Calculated properties

Calculations on a neutral S vacancy (site 2 of 4) in SnPt2S4Se2 (P3m1) (36-atom cell) with HSE06+D3 yield an avg. 1NN radial relaxation around the defect (+ outward, − inward) of 0.060 Å and a largest host-atom relaxation distance of 0.098 Å. With r²SCAN, we obtain for the (11-20) surface of FePt2Au (R-3m) (6.9 Å film) a work function φ of 4.81 eV. With rev-vdW-DF2, we obtain for Cl on the Se site (Cl_Se) (site 7 of 8) in ordered Hf0.25Zr0.5Ti0.25Se2 (P3m1, trigonal) (1 out of 32) a computed energy of the lowest unoccupied state relative to the highest occupied state of 0.000 eV. Calculations on Mg3Pd4Al2 (P-3m1, trigonal) with EAM (force field) (remark: without LO-TO splitting) yield a highest optical phonon frequency at Γ of 364 1/cm. Calculations on barium magnesium fluoride (Cmcm, orthorhombic) with r²SCAN yield a computed band-gap energy of 8.16 eV. As measured, BaMgF4 (Cmc21) has an optical gap of 9.5 eV (absorption onset from transmission and excitation spectra). With DD-PBE0, we obtain for Cu on the Zn site (Cu_Zn) (next to 4 Se) in ordered ZnS0.25Se0.75 (P-4m2, tetragonal) (1 out of 16) a computed maximum gap around the Fermi energy of 1.722 eV and a computed energy of the lowest unoccupied state relative to the highest occupied state of 0.000 eV. Calculations on a neutral I-site vacancy (V_I) in a sheet of YInI6 (32-atom supercell) with HSE12s yield an ionisation energy of 5.45 eV. With r²SCAN, we obtain for the (001) surface of CoNi2 (Immm) (11.0 Å film) a work function φ of 4.56 eV.